Calculated properties

Compound; Symmetry; Theory; Remark; Formation energy [eV/atom]; lab value
HfVCSi; P4/mmm; DFT (PBEsol); -; 0.15; -
GaB2P3; P3m1, trigonal; PET-MAD-S 1.6 (machine-learned potential); -; -0.28; -
Pt2Ga3; P-3m1, trigonal; DFT (PBE); -; -0.59; -
KTlO2; R-3m, rhombohedral; DFT (LDA); -; -1.34; -
PtCoNiAl3; P4mm; DFT (PBEsol); -; -0.73; -
B4PAsSb2; I-42m, tetragonal; DFT (PBEsol); -; 0.16; -
TiTaW2; P4/mmm, tetragonal; DFT (PBEsol); -; -0.01; -
MoTaW2; P4/mmm, tetragonal; DFT (PBE); -; -0.07; -
B2 ScRu; Pm-3m; DFT (PBEsol); -; -0.50; formation enthalpy = -89 kJ/mol (powder, direct synthesis calorimetry)
WMo2Ru; Fm-3m; DFT (PBEsol); -; 0.20; -
wurtzite indium mononitride; P63mc, hexagonal; DFT (PBEsol); -; -0.04; formation enthalpy = -0.104 eV/atom (298 K)
LaCuSi; P63/mmc, hexagonal; DFT (LDA); -; -0.60; -
Ga2Al2P3As; P3m1, trigonal; DFT (PBEsol); -; -0.44; -
GaBP2; P-4m2, tetragonal; DFT (r2SCAN); -; -0.25; -
WTiC; R3m; DFT (r2SCAN); -; -0.44; -
YPb3S4; Pm-3m, cubic; PET-OMAD-S (machine-learned potential); -; -0.88; -
K2MgCl4; I4/mmm; DFT (r2SCAN); -; -2.21; -
3C-carborundum; -; PBE+D3(BJ); doubtful: it includes the strain energy of another functional's geometry; -0.37; formation enthalpy = -65.3 kJ/mol, or -0.338 eV/atom (cubic, beta, 298.15 K)
MgSb2; I4/mcm, tetragonal; MACE-MPA-0 (machine-learned potential); -; -0.03; -
delafossite InCuO2; R-3m; DFT (PBEsol); -; -1.18; -
ZrSi2N3; P-3m1, trigonal; DFT (PBEsol); -; -0.74; -
WMoGe; I-4m2, tetragonal; DFT (PBE); doubtful: it includes the strain energy of another functional's geometry; 0.71; -
K4H3Cl; Pm-3m, cubic; PET-OMAD-S (machine-learned potential); -; -0.63; -
PtCu; P63/mmc, hexagonal; vdW-DF2; -; 0.21; -